When CdCaC$_2$O$_6$ (R$\bar{3}$) is calculated with DFT (PBEsol), the volume is 11.8 Å³/atom.
We ran DFT (PBE) on ordered CdS$_{0.5}$Se$_{0.5}$ (P$\bar{4}$m2) ((001) biaxial strain, ε$_∥$ = -2.4%, ε$_⊥$ = 0) and found that its mean electron effective mass is 0.09 m_e.
When Al$_3$Ag (P$\bar{3}$m1) is calculated with SevenNet-0 (machine-learned potential), the formation energy is -0.03 eV/atom.
When hcp Ag (P63/mmc) (at 3 GPa) is calculated with SCC-DFTB (tight binding), the theoretical band gap is 0.00 eV. Measurements on Ag (phase not stated) at ambient pressure find a band gap of 0 eV (a metal, no gap).
We ran r2SCAN meta-GGA on NbZr$_3$N$_4$ (Pm$\bar{3}$m) and found that its lattice constant a is 4.543 Å, its density is 7.487 g/cm³ and its mean distance to the nearest neighbour is 2.271 Å.
When KO$_3$Br (R3m) ((0001) plane strained biaxially by +1.2%) is calculated with DFT-LDA, the volume is 15.3 Å³/atom. Experimentally, unstrained KO3Br (R3m) has a volume of 16.95 Å³/atom (diffraction).
We ran rVV10 on B2 cobalt aluminide ((001) plane strained biaxially by -1.5%) and found that its volume is 11.5 Å³/atom.
When L12 Pd$_3$Ti (lattice fixed to that of TiZn$_3$) is calculated with PET-OMat-S (machine-learned potential) (remark: without LO-TO splitting), the highest zone-center phonon frequency is 206 cm-1.